Calculated properties

V2Pt3Zn [P4/mmm], -1.6% biaxial strain in the (110) plane | WC | density of states within about 0.2 eV of the Fermi level 0.616 states/eV per atom
MoIr2Co [Cmcm], -0.75% biaxial strain in the (001) plane | r²SCAN | lattice constant a 5.371 Å | lattice constant b 9.239 Å | lattice constant c 4.304 Å | density 16.77 g/cm³ | mean distance to the nearest neighbour 2.608 Å | shortest distance from Co to its first shell of neighbours 2.621 Å
Fe4CoNi3B4 [Amm2] | r²SCAN | net magnetic moment 0.96 μB/atom
Ir2In5 [C2/c] | HSE06 | calculated band gap 0.00 eV
YCuS2 [Pnma] | HSE06 | formation energy -1.62 eV/atom
Hf2VPt [P4/mmm] | PBEsol+DMFT | largest lasting moment of a d shell in the paramagnet 1.006 μB | largest instantaneous moment of a d shell 2.103 μB | mass enhancement of the quasiparticles 1.724
Pb3ZrTi2O9 [Cmmm], at 6 GPa | WC | hole mass (harmonic mean over directions) 0.430 m_e
SrCoGaO6 [P312] | PBEsol (remark: doubtful: two programs disagree under PBEsol) | density of states within about 0.4 eV of the Fermi level 0.587 states/eV per atom | spin polarisation near the Fermi level -86.68 %
CuAu-ordered CuInS2 [P-4m2], -1.6% biaxial strain in the (001) plane | PET-OMAD-S (machine-learned potential) | volume 20.6 Å³/atom; vs measured: unstrained CuInS2 (I-42d): volume 21.04 Å³/atom (diffraction)
Cs4BeAsP [R3m] | r2SCANh | calculated smallest direct gap 1.990 eV
MgZrTe2 [P63/mmc], at 1 GPa | r²SCAN | calculated band gap 0.38 eV
Co4RuNiAl2 [Cmmm] | MACE-MPA-0 (machine-learned potential) | lowest optical phonon at the zone centre (negative if imaginary) 18.32 cm⁻¹
Hf3NbCN2 [Imm2] | r²SCAN | longest distance from C to its first shell of neighbours 2.290 Å
ReB3 [R-3m], -3% biaxial strain in the (0001) plane | PBEsol | calculated band gap 0.00 eV
Cu2InBTe4 [I-4] | SevenNet-0 (machine-learned potential) | formation energy -0.07 eV/atom
Ga2Al4P3Sb3 [P-4m2], -3.6% biaxial strain in the (001) plane | r²SCAN (remark: doubtful) | hole mass (harmonic mean over directions) 0.219 m_e
9R Li [R-3m] | MACE-MPA-0 (machine-learned potential) | shear modulus (Hill average) 4.92 GPa | Young's modulus (Hill average) 13.25 GPa | energy relative to the bcc structure 2.77 meV/atom | Poisson's ratio (Hill average) 0.347 | longitudinal speed of sound in a polycrystal 6.032 km/s | transverse speed of sound in a polycrystal 2.920 km/s; vs measured: Li (Im-3m): transverse speed of sound 2.8 km/s; Li (bcc, Im-3m): Poisson's ratio 0.359; Li (phase not stated): shear modulus 4.2 GPa (83 K, low reliability), Young's modulus 11.5 GPa (83 K, low reliability), longitudinal speed of sound 6030 m/s (83 K)
Hf2Ni12Si7 [P-3] | LDA | density of states within about 0.4 eV of the Fermi level 0.503 states/eV per atom
Ti4SnS6Se4 [P3m1], at 0.5 GPa | LDA | density of states within about 0.4 eV of the Fermi level 0.328 states/eV per atom
Co4Si [I4/m], spins 120° spiral | PBEsol | net magnetic moment 0.00 μB/atom
La4Pd3Rh [P-1] | r²SCAN | longest distance from La to its first shell of neighbours 3.308 Å
KNaNpCl6 [Cm] | MACE-MPA-0 (machine-learned potential) | lowest optical phonon at the zone centre (negative if imaginary) 22.33 cm⁻¹
FePd2Al3 [P4/mmm] | AM05 | formation energy -0.71 eV/atom
C6H4S4 [P-1], at 1 GPa | HSE06+D3(BJ) | lowest optical phonon at the zone centre (negative if imaginary) 28.86 cm⁻¹